Simulation summary

tetragonal CaGa4 in No. 139; PBE; resistivity times mean free path, ρλ (along c) 42.82 10⁻¹⁶ Ω m²
CsCl-type NiMn; PET-OMat-S (machine-learned potential); shear modulus (Hill average) 49.28 GPa; Young's modulus (Hill average) 134.2 GPa; elastic constant C11 184.1 GPa; elastic constant C12 151.1 GPa; elastic constant C44 98.37 GPa; Poisson's ratio (Hill average) 0.362
tetragonal divanadium nitride in No. 141; revPBE; calculated band gap 0.00 eV
tetragonal BaSrZr2O6 in No. 123, P4/mmm chemical order, 67% hetero-pairs; rigid-ion Morse (force field); energy relative to the Fm-3m order -1.450 meV/atom
monoclinic Ti6C5N in No. 12; LDA; energy of formation -1.17 eV per atom
orthorhombic B3N2P in No. 44, shear strain of +4.5% between the [001] and [100] directions; PBE; calculated smallest direct gap 0.763 eV
orthorhombic Ca3ZnF8 in No. 65, ε_biax = -3.6% in the (100) plane, all other strains zero; PBEsol; calculated smallest direct gap 5.684 eV
Ag3Zn in Pm-3m, on the lattice of Pt3Zn; PW91; density of states within about 0.2 eV of the Fermi level 0.256 states/eV per atom; mean Fermi velocity 12.35 10⁵ m/s
SnGeSeTe in Pm; LDA; volume 26.2 Å³ per atom
monoclinic SnPtS2Te2 in No. 10; optB86b-vdW; calculated band gap 0.00 eV
orthorhombic GaB3N2P2 in No. 25; LDA; mean electron mass 0.46 electron masses
tetragonal tungsten disilicide, -3.6% uniaxial strain parallel to [001]; LDA (remark: without LO-TO splitting); top optical phonon 508 cm⁻¹ [experiment: WSi2 (I4/mmm): highest zone-centre phonon = 450 cm⁻¹ (film, Raman scattering)]
rhombohedral InGaO3 in No. 161, same cell size and shape as InAlO3; PBE; mean distance to the nearest neighbour 1.951 Å; mean distance from the Ga site to its 6 nearest neighbours 1.982 Å
3C-silicon carbide in No. 216, -1% uniaxial strain parallel to [001]; MEAM (force field) (remark: without LO-TO splitting); top optical phonon 1148 cm⁻¹ [experiment: unstrained SiC (3C (zinc blende), F-43m): highest zone-centre phonon = 797.5 cm⁻¹ (292 K, FTIR reflectance)]
gallium selenide, free-standing 2D crystal, +0.5% uniaxial strain along the shortest lattice vector; LDA; energy relative to the unstrained cell 0.178 meV/atom; uniaxial stress, positive in tension 0.379 N/m
InGa2As2Sb in I-4m2; PBEsol; lattice constant a 4.214 Å; lattice constant c 17.88 Å; density 5.500 g/cm³; mean distance to the nearest neighbour 2.540 Å; shortest distance from Sb to its first shell of neighbours 2.621 Å; longest distance from Sb to its first shell of neighbours 2.621 Å
monoclinic Au2Ga2S3Se in No. 6; PET-MAD-S 1.6 (machine-learned potential); bulk modulus 74 GPa
cubic Hf3Ag in No. 221; r2SCAN; volume 20.6 Å³ per atom
rock-salt AgBr in Fm-3m, +0.5% biaxial strain in the (111) plane; PW91; calculated smallest direct gap 2.401 eV [experiment: unstrained AgBr (phase not stated): smallest direct gap = 4.44 eV (4.2 K, exciton peak plus binding energy, optical absorption)]
monoclinic Ge5Si7 in No. 8, (001)-plane biaxial strain: -0.5%; Tersoff (force field); volume 20.9 Å³ per atom
monoclinic Hf2ZrGeO8 in No. 10; SevenNet-0 (machine-learned potential); volume 12.1 Å³ per atom
trigonal Hg8WSSe6 in No. 156; r2SCAN; density of states within about 0.4 eV of the Fermi level 0.363 states/eV per atom
monoclinic In2GaAs3 in No. 8; PBE; bulk modulus 51 GPa
tetragonal W3NbC4 in No. 123; MACE-MPA-0 (machine-learned potential) (remark: without LO-TO splitting); top optical phonon 623 cm⁻¹
NaLiFe2P2 in P4mm; PBEsol; density 3.824 g/cm³; mean distance to the nearest neighbour 2.388 Å; lattice constant a 3.704 Å; lattice constant c 6.444 Å; mean distance from the P site to its 4 nearest neighbours 2.189 Å
tetragonal LaRhSi3 in No. 107, shear strain of +1.2% between the [100] and [001] directions; r2SCAN; calculated band gap 0.00 eV [experiment: unstrained LaRhSi3 (tI10 (BaNiSn3 type), I4mm): band gap = 0 eV (a metal, no gap)]
monoclinic GaAl2N3 in No. 8, Cm chemical order, 39% hetero-pairs; PBE; calculated smallest direct gap 3.095 eV [experiment: GaAl2N3 (alloy, P63mc): band gap = 4.87 eV (film, optical transmittance and reflectance)]
trigonal Cd6S5Se in No. 156; PET-MAD-S 1.6 (machine-learned potential); lowest optical phonon at the zone centre (negative if imaginary) 22.24 cm⁻¹
rhombohedral Ga6P5As in No. 146; SevenNet-0 (machine-learned potential); lowest optical phonon at the zone centre (negative if imaginary) 80.30 cm⁻¹
OsRu3P8 in C2/m; PBEsol; lattice constant a 10.20 Å; lattice constant b 5.750 Å; lattice constant c 5.874 Å; density 7.145 g/cm³; mean distance to the nearest neighbour 2.272 Å; β of the conventional cell 90.03 °
MgMnO2 in Cm; PBE (remark: not the ground state; doubtful); largest spin moment on one atom 4.397 μB
tetragonal Cs2GeBrI5 in No. 107; PET-OMAD-S (machine-learned potential); bulk modulus 11 GPa